Simulation summary

Pt3Fe2Ni5 [P4/mmm] by WC (remark: doubtful: it includes the strain energy of another functional's geometry) => formation enthalpy -0.02 eV/atom
Ba2TiZrO6 [P4/mmm] by PBE => formation enthalpy -3.18 eV/atom
hexagonal MnZnO2 [P-6m2] by PBEsol (remark: not the ground state) => formation enthalpy -1.30 eV/atom
orthorhombic ZrSi3C4 [Pmm2] by PET-OMat-S (machine-learned potential) (remark: doubtful: it includes the strain energy of another functional's geometry) => formation enthalpy 0.57 eV/atom
rhombohedral ScTaPd2Ge2 [R3m] by r2SCAN (remark: doubtful: it includes the strain energy of another functional's geometry) => formation enthalpy -0.62 eV/atom
wurtzite-derived orthorhombic zinc tin nitride [Pna21] by PBE+D3(BJ) (remark: doubtful: it includes the strain energy of another functional's geometry) => formation enthalpy -0.04 eV/atom
Bi2Ga4Se6Te3, sheet by MACE-MPA-0 (machine-learned potential) => formation enthalpy -0.33 eV/atom
trigonal AlBNAs [P3m1] by LDA => formation enthalpy -0.46 eV/atom
monoclinic Cs6MnSb3 [P21/m] by PBE => formation enthalpy -0.31 eV/atom
tetragonal HgZn2PAs [P4mm] by LDA => formation enthalpy 0.12 eV/atom
monoclinic Na3GaO3 [C2/m] by PBE (remark: doubtful: it includes the strain energy of another functional's geometry) => formation enthalpy -1.56 eV/atom
TiSiO4 [F-43m] by LDA => formation enthalpy -3.07 eV/atom
monoclinic FeCoSn2 [P2/m] by r2SCAN (remark: doubtful: it includes the strain energy of another functional's geometry) => formation enthalpy 0.08 eV/atom
Na2MoO3 [C2/m] by PBEsol => formation enthalpy -1.82 eV/atom
GeO [Cmc21] by rev-vdW-DF2 => formation enthalpy -1.16 eV/atom [observed: GeO (phase not stated): formation enthalpy -262 kJ/mol (298 K)]
hexagonal KBeSb [P63/mmc] by PBEsol => formation enthalpy -0.22 eV/atom
monoclinic MgCd2ZnS4 [Cm] by r2SCAN => formation enthalpy -1.04 eV/atom
trigonal ordered InP0.5Sb0.5 [P3m1] by LDA (remark: doubtful: it includes the strain energy of another functional's geometry) => formation enthalpy -0.09 eV/atom
orthorhombic HfZr3CN3 [Amm2] by rVV10 (remark: doubtful: it includes the strain energy of another functional's geometry) => formation enthalpy -1.56 eV/atom
cubic Mn8Hg4B [Fd-3m] by PBE => formation enthalpy 0.71 eV/atom
monoclinic Hf2NbVN4 [C2/m] by PBEsol => formation enthalpy -1.50 eV/atom
rhombohedral lanthanum ferrite [R-3c] by PBE+U => formation enthalpy -2.86 eV/atom [observed: LaFeO3 (Pnma): formation enthalpy -1374 kJ/mol (298 K)]
trigonal Hf3Zr2S3Se7 [P3m1] by LDA (remark: doubtful: it includes the strain energy of another functional's geometry) => formation enthalpy -1.51 eV/atom
cubic ZnTaO3 [Pm-3m] by PBEsol => formation enthalpy -1.91 eV/atom